With DFT (PBEsol), we obtain for scheelite-type yttrium orthoarsenate (I41/a) a Debye temperature derived from elastic moduli of 538.6 K.

Calculations on a Zn substitutional on Cu (ZnCu) in BaLaCuO4 (I4mm) (1 out of 5) with r2SCAN+SOC yield a substitution energy E_sub of -1.2 eV.

Calculations on a (1 1 0)-oriented Ir4Ni5 surface (I4/mmm) (film thickness 11.0 Å) with vdW-DF2 (remark: doubtful: it includes the strain energy of another functional's geometry) yield an E_surf of 2.1 J/m^2.

Calculations on titanium digermanide (Pnma) with DFT (PBEsol) yield a mean atomic volume of 16 Å³ per atom. As measured, TiGe2 (Fddd) has a volume of 15.97 Å³/atom (diffraction).

Calculations on the (110) surface of PtZnIn (F-43m) (8.7 Å film) with HSE12s+SOC (remark: doubtful: the k-mesh, or the interpolation on it, may be too coarse) yield a density of states N(E) averaged over approximately EF ± 0.2 eV of 0.400 states/eV per atom.

With DFT (PBEsol), we obtain for V substituting for Ni in FePt2Ni (P4/mmm) (1 in 8) (remark: doubtful) a density of states N(E) averaged over approximately EF ± 0.4 eV of 0.950 states/eV per atom, a DOS spin polarization near EF of -50.59 %, a net spin magnetic moment per cell of 33.82 μB and a largest local spin magnetic moment μ_spin of 3.151 μB.

With hybrid DFT (HSE06), we obtain for an Os substitutional on Mn (Os_{Mn}) (8-fold site) in VMn2Se3 (Pm) (1 out of 8) a theoretical maximum gap around the Fermi energy of 0.467 eV, a theoretical HOMO-LUMO energy gap ΔEHL of 0.467 eV, a net spin magnetic moment per cell of 3 μB and a largest local spin magnetic moment μ_spin of 4.093 μB.

Calculations on SnGeC2 (Amm2) with B1WC yield a theoretical electronic band gap of 0.8 eV.

With DFT (PBEsol), we obtain for a slab cut parallel to the (100) plane of RuCoNiAl (approximately 7 Å thick, with Ti on the outermost Al sites) a work function Φ of 4.6 eV.

Calculations on the neutral P vacancy (VP) in BaRuRhP2 (I-4m2) (25 atoms per supercell, pure elements as reference) with SOGGA (remark: doubtful: it includes the strain energy of another functional's geometry) yield an E_f of 3.8 eV.

Calculations on PtPd2Cu (Cmcm) with r2SCAN+D3(BJ) yield a density of states N(E) averaged over approximately EF ± 0.2 eV of 1.415 states/eV per atom.

Calculations on Mn2Fe4Ni (Imm2) with DFT (PBEsol) (remark: doubtful: it relaxed to a cell whose proportions differ from the given one's by over 8%) yield a density of states N(E) averaged over approximately EF ± 0.4 eV of 1.254 states/eV per atom, a DOS spin polarization near EF of -0.04 % and a largest local spin magnetic moment μ_spin of 1.656 μB.

Calculations on the (001) surface of WIr2Al8 (Immm) (16.5 Å film) with HSEsol+SOC yield a theoretical electronic band gap of 0.0 eV.

With rVV10, we obtain for Ge3As2P (C2/m) a lowest ω_opt(Γ) (< 0 if imaginary) of 58.26 cm-1.

Calculations on Mg3ZnHgSTe4 (Cm) with DFT (r2SCAN) yield a mean atomic volume of 31 Å³ per atom.

Calculations on a Zn substitutional on Ag (ZnAg) in Hf2AgCu (P4mm) (1 out of 8) with SevenNet-0 (machine-learned potential) yield a substitution energy E_sub of 0.1 eV.